First-principles data

NaMgAlF₆ (#82) was studied in HSE06, where its calculated least direct gap equals 9.53 eV.
KSb₂O₃I (#160) was studied in HSE06, where its calculated least direct gap equals 4.21 eV.
Within r2SCAN+U, Li₄Fe₃O₈ (#212) is found to have a calculated least direct gap of 0.72 eV.
Na₃Co₃Ge₂O₁₀ (#12) was studied in r2SCAN, where its calculated least direct gap equals 2.21 eV.
Within r2SCAN+U, FeF₄ (#63) is found to have a calculated least direct gap of 0.99 eV.
Experiment gives CrCl3 (monoclinic layered, C2/m) an optical gap of 3.1 eV (optical transmission). Within r2SCAN+U, CrCl₃ (#193) is found to have a calculated least direct gap of 2.96 eV.
Experimentally, Cu2SiS3 (Cc) has a band gap of 2.56 eV (powder). monoclinic Cu₂SiS₃ (#9) was studied in HSE06, where its calculated least direct gap equals 2.48 eV.
As measured, LiCoPO4 (Pnma) has an optical gap of 4.6 eV (powder, main absorption edge in diffuse reflectance). Within r2SCANh, high-pressure LiCoPO₄ is found to have a calculated least direct gap of 3.39 eV and a density of 3.93 g/cm³.
Experiment gives Hg3Te2Cl2 (I213) a smallest direct gap of 2.82 eV (295 K, absorption edge). Hg₃Te₂Cl₂ (#199) was studied in HSE06, where its calculated least direct gap equals 3.01 eV.
Within PBE, MoOCl₃ (#102) is found to have a calculated least direct gap of 0.82 eV.
Lu₂NbO₅(OH) (#2) was studied in HSE06, where its calculated least direct gap equals 5.12 eV.
Within HSE06, NaGeP (P213) is found to have a calculated least direct gap of 1.82 eV.